Computed values

We ran r²SCAN on Ti3Co4Si3 (P3m1) and found that its magnetic moment is 0.00 μB per atom.
When OsPS (P21/c) is calculated with PBE, the volume is 15.4 Å³ per atom.
When BaAlPa2N5 (Immm) is calculated with r²SCAN, the formation energy is -1.66 eV per atom.
When NaLiCl2 (P-4m2) is calculated with r2SCAN0, the calculated least direct gap is 7.61 eV, the density is 1.72 g/cm³ and the energy above competing phases is 71 meV/atom.
When KCd4As3 (I4mm) is calculated with the learned potential PET-MAD, at its own relaxed structure and not DFT's, the volume in a learned potential, at its own relaxed structure is 29.02 Å³ per atom, the formation energy in a learned potential, at its own relaxed structures is -0.306 eV per atom and the energy above rivals in a learned potential, at its own relaxed structures is 47 meV per atom. Measurements on KCd4As3 (R-3m) find a volume of 25.91 Å³/atom (200 K, diffraction).
We ran r2SCAN+rVV10 on Zn(OH)F (Pmn21) and found that its density is 4.74 g/cm³, its energy above competing phases is 9 meV/atom and its cohesive energy is 3.78 eV/atom.
When Sr3Fe2O5I2 (I4/mmm) is calculated with r2SCAN+U, the largest atomic moment is 3.75 μB, the magnetisation is 0.00 T and the lead of parallel spins over the best other order is -285 meV per magnetic atom.
We ran HSE06 on TbVO4 (I41/amd) (remark: 4f levels left out) and found that its calculated band gap is 4.49 eV.
When Ar2SrMoF6 (Fm-3m) is calculated with r2SCAN+U, the volume is 17.4 Å³ per atom.
We ran HSE06 on KBa2Ta3O10 (Amm2) and found that its calculated band gap is 3.21 eV. Experiment gives KBa2Ta3O10 (phase not stated) a band gap of 3.5 eV (powder).
We ran r²SCAN on TlAu(NO2)2 (P-1) and found that its magnetic moment is 0.00 μB per atom.
We ran HSEsol on K2BaBr4 (I-42d) and found that its formation energy is -2.13 eV per atom.
We ran r2SCAN+rVV10 on Rb2Zn3Te4 (Ibam) and found that its density is 5.03 g/cm³ and its cohesive energy is 2.68 eV/atom.
We ran PBE on KLuHf2O6 (P21/m) and found that its volume is 13.2 Å³ per atom.
When Ir2TaGa (P63/mmc) is calculated with PBE, the density is 16.31 g/cm³, the energy above competing phases is 59 meV/atom, the cohesive energy is 6.86 eV/atom and the states at Fermi level is 0.56 per eV per atom.
When FeRhAs (Pnma) is calculated with PBE, the density is 9.13 g/cm³, the energy above competing phases is 144 meV/atom, the cohesive energy is 4.71 eV/atom and the states at Fermi level is 0.51 per eV per atom.